Simulation summary

compound & symmetry & system & theory & compression modulus [GPa] & experiment \\
\hline
In$_2$BP$_2$As & I-4m2, no. 119 & - & LDA & 86 & - \\
AgFe$_3$ & Pm-3m, no. 221 & - & PBEsol & 180 & - \\
BeZnSeTe & P3m1 & - & PET-OMat-S+D3(BJ) (machine-learned potential) & 62 & - \\
GaAl2PN2 & P3m1 & - & PBEsol & 130 & - \\
cubic TiC & - & - & PBEsol & 269 & bulk modulus 242 GPa (rock-salt) \\
CaAl2Si2-type Cd$_2$BaAs$_2$ & - & - & PET-OMAD-S (machine-learned potential) & 47 & - \\
rock-salt SrS & Fm-3m & - & LDA & 58 & bulk modulus 58 GPa (powder) \\
AlB2-type TaB2 & P6/mmm & - & PET-OMAD-S (machine-learned potential) & 268 & bulk modulus 336.3 GPa (AlB2-type hexagonal, powder, equation of state from high-pressure X-ray diffraction) \\
wurtzite MgTe & - & - & PBEsol & 36 & - \\
matlockite (PbFCl) & P4/nmm, no. 129 & - & PBEsol & 58 & - \\
Na$_4$H$_3$Cl & Pm-3m, no. 221 & - & PBE & 23 & - \\
cubic diamond (C) & - & at 4 GPa & PBE & 448 & C (diamond, Fd-3m) at ambient pressure: bulk modulus 443 GPa (polycrystal, CVD diamond) \\